Fe2Pd6Ag (C2/m), (001) surface, 7.6 Å film; HSE06; total magnetic moment per atom 0.97 μ_B/atom
intermetallic Ti3MoIr2 (Cmmm, No. 65), (010) facet, 13.1 Å film; r2SCAN; average nearest-neighbor distance ⟨d_NN⟩ 2.630 Å; height difference between the highest and lowest nuclei in the film 10.96 Å; shortest nearest-neighbor distance 2.557 Å
intermetallic CoIn2 (Fddd, No. 70), (010) facet, 4.7 Å film; r2SCAN; total magnetic moment per atom 0.52 μ_B/atom
MgCdZn6S8 (magnesium cadmium zinc sulfide) (P-42m, No. 111), Bi-on-Zn substitution (Bi_{Zn}) (site 1 of 3), 1 in 12; mTASK; total spin magnetic moment of the cell 0.998 Bohr magnetons; maximum atom-resolved spin moment 0.388 Bohr magnetons
Cd5ZnS5Te (P3m1); HSE06; calculated maximum gap around the Fermi energy 0.595 eV; calculated energy gap between occupied and unoccupied states 0.595 eV
chalcopyrite zinc tin arsenide, Co-on-Sn substitution (Co_{Sn}), 1 in 10; PBEsol; substitution energy E_sub 1.44 eV
Cr3Ge (chromium germanide) (Pm-3n, No. 223), Mg-on-Ge substitution (Mg_{Ge}), 1 in 8; PBEsol; DOS within ~0.4 eV of E_F 0.728 states/eV per atom
InGaP2 (Cm), (010) surface, 4.0 Å film; HSE06; calculated min. direct gap 2.810 eV [experiment: bulk InGaP2 (alloy, F-43m): band gap = 1.9 eV (295 K)]
In5NP2As2 (Cm); BEEF-vdW (remark: doubtful: it includes the strain energy of another functional's geometry); ΔH_f -0.06 eV per atom
intermetallic MnCo3Ni6 (P21/m, No. 11); r2SCAN; total magnetic moment per atom 1.36 μ_B/atom
Ba3NbFe2O9 (barium niobium iron oxide) (P-3m1, No. 164); r2SCAN+rVV10 (remark: doubtful: the average over energy may be far from the value at the Fermi level itself, and can even change the other way); DOS within ~0.4 eV of E_F 0.152 states/eV per atom; near-E_F spin polarization 38.39 %
Sr3Al2MoO9 (P-3m1), neutral Sr vacancy (site 2 of 2), 45-atom cell, from the pure elements; optB86b-vdW (remark: doubtful: it includes the strain energy of another functional's geometry); defect formation energy 8.42 eV
Sb4S2SeTe3 (Cm), sheet, 1 layer; rVV10 (remark: doubtful); electron affinity (EA) 5.25 eV
intermetallic MoFe2Pt3 (P4/mmm, No. 123); PBEsol+SOC; DOS within ~0.2 eV of E_F 0.697 states/eV per atom; maximum atom-resolved spin moment 2.863 Bohr magnetons; largest absolute orbital contribution to an atom's magnetic moment 0.073 Bohr magnetons
intermetallic Ca2LaZn2Ga2 (R-3m, No. 166), neutral antisite Ga on the Zn sublattice (Ga_{Zn}), 28-atom cell, from the pure elements; optPBE-vdW (remark: doubtful: it includes the strain energy of another functional's geometry); defect formation energy -0.29 eV
Mg4VO5 (I4/m), (001) surface, 8.5 Å film; optB88-vdW (remark: not the ground state; doubtful: it includes the strain energy of another functional's geometry); specific surface energy 1.24 J/m^2
intermetallic Ti3CuAl2 (P2/m, No. 10), (001) facet, 20.5 Å film; r2SCAN+D3(BJ)-ATM; work function φ 4.27 eV
Ni2SnSb (nickel tin antimonide) (Pmmn, No. 59), (100) facet, 11.9 Å film; HISS+SOC; calculated VBM–CBM gap 0.00 eV
intermetallic Pt7Ag4 (C2/m, No. 12); PET-OMAD-S (machine-learned potential); K_0 194 GPa
intermetallic AgCuIn4 (Cccm, No. 66), neutral Cu self-interstitial (Cu_{i}), 36-atom cell; PBEsol; DOS within ~0.4 eV of E_F 0.341 states/eV per atom
Na2AgCl3 (sodium silver chloride) (I4/mmm, No. 139), (100) facet, 7.8 Å film; N12-SX; calculated min. direct gap 3.705 eV
GaAl5PAs5 (R3, No. 146), neutral As vacancy defect (Vac_{As}) (site 3 of 3), 24-atom cell; DD-RSH-CAM (remark: doubtful: the moment doesn't fit the electron count, so bands are partly filled on this k-mesh); calculated maximum gap around the Fermi energy 1.103 eV; calculated energy gap between occupied and unoccupied states 0.000 eV; total spin magnetic moment of the cell 0.750 Bohr magnetons; maximum atom-resolved spin moment 0.116 Bohr magnetons
scheelite-type holmium orthovanadate, (001) facet, 5.5 Å film; HSE06; electron affinity (EA) 3.72 eV
PdTl2F6 (palladium thallium fluoride) (Fm-3m, No. 225), Sn-on-Tl substitution (Sn_{Tl}), 1 in 8; HSE06 (remark: doubtful); calculated maximum gap around the Fermi energy 2.557 eV
Cu2CdSiS4 (Pmn21, No. 31), As-on-Cu substitution (As_{Cu}), 1 in 8; PBEsol; calculated maximum gap around the Fermi energy 0.893 eV; calculated energy gap between occupied and unoccupied states 0.893 eV [experiment: undoped Cu2CdSiS4 (wurtz-stannite, Pmn21): band gap = 2.45 eV (300 K, indirect)]
TiTe3 (P21/m); LDA; DOS within ~0.4 eV of E_F 0.398 states/eV per atom
trigonal lithium hexafluorozirconate, (10-11) facet, 12.6 Å film; LDA (remark: doubtful: it includes the strain energy of another functional's geometry); specific surface energy 0.61 J/m^2
TeSe2 (C2, No. 5), freestanding sheet, 3 layers; rVV10; m_h* (harmonic average over directions) 0.289 m_0
Sr2Mn2SnO8 (strontium manganese tin oxide) (C2/m, No. 12), (110) facet, 15.5 Å film; r2SCAN+rVV10; VBM depth below vacuum 4.71 eV
Zr4Ta2Si3C2 (C2, No. 5); HSE06; calculated VBM–CBM gap 0.00 eV
K7TaAs4 (potassium tantalum arsenide) (Pmn21, No. 31), neutral As vacancy defect (Vac_{As}) (6-fold site), 24-atom cell; PBEsol; calculated maximum gap around the Fermi energy 0.549 eV; calculated energy gap between occupied and unoccupied states 0.138 eV [experiment: undoped K7TaAs4 (Pmn21): band gap = 1.8 eV]
CuMn2S4 (copper manganese sulfide) (I41/amd, No. 141), Zn-on-Mn substitution (Zn_{Mn}), 1 in 8; r2SCAN; length of lattice vector a 6.998 Å; unit-cell edge length c 9.834 Å; average of the 6 shortest interatomic distances from the doping site 2.468 Å; per-atom volume change ΔV/V_0 -0.582 %